Computed values

Q: What does DFT-PBE give for hexagonal FeSe(10-10) surface (P63/mmc) (film thickness 9.9 Å)?
A: The workfunction is 5.0 eV.
Experiment gives FeSe (P4/nmm) a work function of 5.05 eV (on the (001) face, by laser photoemission, on a cleaved crystal).

Q: What does MACE-MPA-0 (machine-learned potential) give for Ni2SbAs (P-6m2)?
A: The ΔEf is -0.3 eV atom⁻¹.

Task: estimate the DFT-PBEsol result for NaLaAg2Zn2(0 1 0) surface (Cm) (film thickness 9.3 Å).
Answer: surface energy γ 0.9 J/m2

Task: estimate the DFT-PBEsol result for Na2ThF6 (P-62m).
Answer: theoretical lowest direct bandgap 6.728 eV

Q: What does DFT-r2SCAN give for Sn2SiGeO8 (Pmmm) (remark: doubtful: it includes the strain energy of another functional's geometry)?
A: The mixing energy relative to SnGeO4 and SnSiO4 in the Pmmm structure is -2.608 meV per atom.

Task: estimate the TPSS result for a Sb atom occupying a Ge lattice site (site 2 of 2) in Si4CGe3 (Amm2) (substitution level 1/12).
Answer: mean density of states in a window of roughly ±0.4 eV centred on EF 0.140 states/eV per atom

Task: estimate the DFT-PBEsol result for a neutral Te-on-Se antisite in a sheet of Ga4TeSeS2 (32-atom cell) (remark: doubtful).
Answer: VBM depth below vacuum 5.5 eV

Q: What does MACE-MPA-0 (machine-learned potential) give for a neutral Mn vacancy in NbMn2Al (Fm-3m) (32-atom cell, from the pure elements)?
A: The energy of formation is 1.3 eV.